When conduction electrons in HfSe2 (hafnium(IV) selenide) [R-3m] is calculated with HSE06 + spin-orbit coupling, the maximum power factor divided by relaxation time at 300 K is 16 ×10¹⁰ W/(m K² s), the maximum power factor divided by relaxation time at 600 K is 43 ×10¹⁰ W/(m K² s) and the maximum power factor divided by relaxation time at 900 K is 78 ×10¹⁰ W/(m K² s).

We ran r2SCAN + spin-orbit coupling on CdGa4P4S [R3m] and found that its undoped electrical conductivity over relaxation time along the a axis at 900 K is 0.00013 ×10¹⁸ per Ω m s and its intrinsic c-axis conductivity normalised by the relaxation time τ at 900 K is 3.5e-05 ×10¹⁸ per Ω m s.

We ran r2SCAN + spin-orbit coupling on conduction electrons in Ag2SrTe2 [P-3m1] and found that its thermoelectric power at 900 K and a carrier density of 1e+18 cm⁻³ is -402 uV/K, its thermoelectric power at 900 K and a carrier density of 1e+19 cm⁻³ is -216 uV/K and its thermoelectric power at 900 K and a carrier density of 1e+20 cm⁻³ is -98 uV/K.

When conduction electrons in BiRbS2 [R-3m] is calculated with r2SCAN + spin-orbit coupling (remark: The undoped crystal's own electrons and holes change the coefficient by 10 μV/K or more up to 10¹⁸ per cm³ at 900 K, and the second set's often at heavier doping and lower temperature too. Those values hang on the gap, and on giving electrons and holes the same relaxation time. r2SCAN usually makes a gap too narrow. HSE06 gives these bands a gap of 1.49 eV), the thermoelectric power at 900 K and a carrier density of 1e+18 cm⁻³ is -535 uV/K, the thermoelectric power at 900 K and a carrier density of 1e+19 cm⁻³ is -355 uV/K and the thermoelectric power at 900 K and a carrier density of 1e+20 cm⁻³ is -171 uV/K.

When holes in Sr3B2S6 [C2/c] is calculated with r2SCAN + spin-orbit coupling, the thermoelectric power at 600 K and a carrier density of 1e+18 cm⁻³ is 700 uV/K, the thermoelectric power at 600 K and a carrier density of 1e+19 cm⁻³ is 502 uV/K, the thermoelectric power at 600 K and a carrier density of 1e+20 cm⁻³ is 304 uV/K and the thermoelectric power at 600 K and a carrier density of 1e+21 cm⁻³ is 113 uV/K.

We ran r2SCAN+rVV10 on TcCl3 [C2/m] (at 300 K) and found that its median group speed of heat-carrying modes in the direction of poorest heat conduction is 1.4 km s⁻¹ and its median τ of heat-carrying phonons along the direction of lowest κ is 32 ps.

Measurements on TiCoSb (F-43m) find a Debye temperature of 416 K (polycrystal, from elastic constants, from speeds of sound). We ran r2SCAN meta-GGA on half-Heusler titanium cobalt antimonide and found that its ω_max is 329 cm⁻¹, its highest longitudinal-optic mode frequency at the Brillouin zone centre is 329 cm⁻¹, its arithmetic mean of the phonon frequencies is 211 cm⁻¹, its Debye temperature from the mean phonon frequency is 404 K, its width of the widest forbidden frequency range between phonon bands is 22 cm⁻¹ and its vibrational energy at 0 K is 39.2 meV atom⁻¹.

We ran r2SCAN + spin-orbit coupling on holes in IrSc3O6 [R-3] (remark: The holes are so heavy that they may hop rather than move in bands, which the calculation assumes) and found that its thermoelectric power at 300 K and a carrier density of 1e+18 cm⁻³ is 801 uV/K, its thermoelectric power at 300 K and a carrier density of 1e+19 cm⁻³ is 603 uV/K, its thermoelectric power at 300 K and a carrier density of 1e+20 cm⁻³ is 404 uV/K and its thermoelectric power at 300 K and a carrier density of 1e+21 cm⁻³ is 204 uV/K.

We ran r2SCAN meta-GGA on CuLuO3 [Pnma] and found that its total (electronic + ionic) dielectric constant is 17.7.

We ran r2SCAN+rVV10 on FeRbS2 [Immm] and found that its enthalpy of formation is -1.05 eV/atom.

When SnP2O7 (stannic pyrophosphate) [P-1] (at T = 300 K) is calculated with r2SCAN meta-GGA, the frequency ω at which the normalized cumulative κ_L reaches 50% is 65 cm⁻¹ and the frequency ω at which the normalized cumulative κ_L reaches 90% is 226 cm⁻¹.

We ran r2SCAN+rVV10 on Al4CdSb4S [R3m] and found that its ω_max is 456 cm⁻¹, its highest longitudinal-optic mode frequency at the Brillouin zone centre is 456 cm⁻¹, its arithmetic mean of the phonon frequencies is 195 cm⁻¹, its Debye temperature from the mean phonon frequency is 375 K, its width of the widest forbidden frequency range between phonon bands is 64 cm⁻¹ and its vibrational energy at 0 K is 36.3 meV atom⁻¹.